* Bi3Se2 (space group No. 166): r²SCAN+rVV10 volume per atom 30 Å³ per atom
* Rb2TiCl4F2 (space group No. 12): r²SCANh volume per atom 26 Å³ per atom
* SrCaTiNbO6 (space group No. 216): r²SCAN volume per atom 12 Å³ per atom
* LiAg3O4 (space group No. 218): r²SCAN volume per atom 12 Å³ per atom
* CaAu2Zn3 (space group No. 191): r²SCAN volume per atom 18 Å³ per atom
* InAsO3 (space group Pnma): r²SCAN volume per atom 13 Å³ per atom
* Sr2Ag5ScS6 (space group No. 12): r²SCAN volume per atom 21 Å³ per atom
* Nd5AsTe4 (space group I4/mmm): r²SCAN+rVV10 volume per atom 31 Å³ per atom
* AlGeSe3 (space group P-31m): r²SCAN+D4 volume per atom 24 Å³ per atom
* Sc2PtGe (space group No. 38): r²SCAN volume per atom 19 Å³ per atom
* Mg2CoZn3 (space group No. 166): r²SCAN volume per atom 15 Å³ per atom
* CaAg10Zn2 (space group No. 12), NM calculation: r²SCAN volume per atom 18 Å³ per atom
* LiSr3Ti5Ta3O21 (space group No. 36): r²SCAN volume per atom 12 Å³ per atom
* K4Ti2(O2)2F8·H2O (space group C2/c): r²SCAN+rVV10 volume per atom 14 Å³ per atom [measured: volume 14.40 Å³/atom (diffraction)]
* Sb8Se3S9 (space group No. 2): HSE06+D3 volume per atom 24 Å³ per atom
* tin disulfide (space group No. 227): HSE06 volume per atom 24 Å³ per atom
* Mg2In2Se4S (space group No. 164): vdW-DF3-opt2 volume per atom 25 Å³ per atom
* pyrophyllite dehydroxylate (Al2Si4O11): r²SCAN+D4 volume per atom 13 Å³ per atom [measured: volume 13.06 Å³/atom (diffraction)]
* zirconium tin carbide MAX phase (space group No. 194): r²SCAN volume per atom 18 Å³ per atom
* TlIn3 (space group No. 221): r²SCAN volume per atom 27 Å³ per atom
* chernovite-(Y) (yttrium arsenate): HSE06 volume per atom 13 Å³ per atom [measured: volume 12.40 Å³/atom (diffraction)]
* Nd2Pt4Al3 (space group No. 64): r²SCAN volume per atom 19 Å³ per atom
* Bi2CuFeO6 (space group No. 14): r²SCAN+U volume per atom 12 Å³ per atom
* Fe2TiSi (space group No. 225): r²SCAN volume per atom 11 Å³ per atom